Simulation summary

| compound | space group | case | functional | remark | average volume per atom [Å3/atom] | experiment |
|---|---|---|---|---|---|---|
| copper | - | - | CHGNet 0.3.0 (machine-learned potential) | - | 11.8 | volume 11.79 Å³/atom (293 K, diffraction) |
| La3Pt3As4 | I-43d | - | PET-MAD-S 1.6 (machine-learned potential) | - | 22.2 | - |
| Pt3Pd | Cmmm | +0.5% uniaxial strain along [100] | DFT-PBEsol | - | 14.9 | - |
| wurtzite aluminum antimonide | - | -4.5% biaxial strain in the (0001) plane | DFT-PBEsol | - | 27.4 | unstrained AlSb (F-43m): volume 28.86 Å³/atom (diffraction) |
| ZrTiO4 | Cm | -1.2% biaxial strain in the (010) plane | DFT-PBEsol | - | 13.1 | - |
| GaScN2 | P-4m2 | - | PBE+D3(BJ) | - | 12.9 | - |
| NbVCSn | Pmm2 | at 10 GPa | DFT-PBE | - | 16.2 | - |
| Ga2PAs | Cm | +1.5% biaxial strain in the (001) plane | PET-OMAD-S (machine-learned potential) | - | 21.7 | - |
| Ge9Sn2Si | Cm | -0.75% uniaxial strain along [001] | SevenNet-l3i5 (machine-learned potential) | - | 25.1 | - |
| P | Cmce | - | PBE+D3(BJ) | - | 17.6 | volume 19.03 Å³/atom (293 K, diffraction) |
| AuAg2Cd | P3m1 | - | DFT-PBE | - | 18.7 | - |
| bcc chromium | - | - | MACE-MPA-0 (machine-learned potential) | - | 11.8 | volume 11.99 Å³/atom (diffraction) |
| ScIn2AlO6 | R3 | - | DFT-PBE | - | 11.7 | - |
| W2Ir3Co3 | Amm2 | - | TPSS | doubtful | 13.1 | - |
| naquite (iron monosilicide) | - | - | DFT (LDA) | - | 10.5 | - |
| Na4Br3Cl | Pm-3m | - | DFT-PBE | - | 26.5 | - |
| CdZn3S2Te2 | Cmm2 | +2% biaxial strain in the (010) plane | PET-MAD-S 1.6 (machine-learned potential) | - | 26.0 | - |
| Ti4Pt3NiGe4 | R3m | - | MACE-MPA-0 (machine-learned potential) | - | 17.4 | - |
| lanthanum tantalate | C2/c | - | DFT-r2SCAN | - | 13.8 | LaTaO4 (Cmc21): volume 13.63 Å³/atom (diffraction) |
| Cd2SSe | Cm | - | DFT-PBE | - | 27.9 | - |
| CoNiGeSi | P21 | -1% biaxial strain in the (001) plane | PET-MAD-S 1.6 (machine-learned potential) | - | 11.4 | - |
| CaMn2Sb2 | P-3m1 | at 2 GPa | DFT-r2SCAN | - | 25.4 | - |
| scandium tantalate | Cmc21 | -1.5% uniaxial strain along [010] | DFT-PBEsol | - | 12.5 | - |
| Hf2ZrNiSi4 | Pm | - | DFT-PBEsol | - | 15.9 | - |
| tungsten mononitride | P63mc | +3% biaxial strain in the (0001) plane | DFT-r2SCAN | - | 12.2 | unstrained WN (P-6m2): volume 10.23 Å³/atom (diffraction) |
| Zn3GaAlO6 | R3m | -3% uniaxial strain along [0001] | DFT-PBEsol | - | 10.7 | - |
| TiReS4 | P-6m2 | - | rev-vdW-DF2 | - | 18.3 | - |
| AlBP2 | P3m1 | -2% biaxial strain in the (0001) plane | PET-OMat-S (machine-learned potential) | - | 15.6 | - |
| MgCdS2 | P3m1 | - | PET-OMat-S (machine-learned potential) | - | 24.6 | - |
| Zn2Hg2Se3Te | Pm | +1.2% uniaxial strain along [100] | Stillinger-Weber (force field) | - | 26.7 | - |
| MgY2Se4 | P-6m2 | - | PET-OMat-S (machine-learned potential) | - | 32.5 | - |
| CaC2-type barium peroxide | - | +1.6% biaxial strain in the (100) plane | DFT-PBE | - | 18.1 | unstrained BaO2 (I4/mmm): volume 16.33 Å³/atom (diffraction) |